First-principles data

WSSe [P-3m1], sheet, 2 layers by r²SCAN+D3(BJ) => calculated smallest direct gap 1.822 eV; vs observed: WSSe (alloy, P63/mmc): optical gap = 1.77 eV (1 layer, micro-photoluminescence peak)
ZnTe(110) [F-43m], 10.6-Å-thick slab by DFT (r2SCAN) => electron affinity 3.26 eV; vs observed: ZnTe (F-43m): electron affinity = 3.5 eV (approximate value)
NbLiO2(11-20) [P63/mmc], 5.8-Å-thick slab by DFT (PBE) => mean distance to the nearest neighbour 1.974 Å, distance between the film's outermost nuclei 4.299 Å, shortest distance between two atoms 1.956 Å
GeSi4C5 [P3m1], In substituting for Ge, 1 in 4 by DFT (PBEsol) => lattice constant a 3.116 Å, lattice constant c 12.85 Å, mean distance from the doped site to its 4 nearest neighbours 2.113 Å, change in volume per atom 1.621 %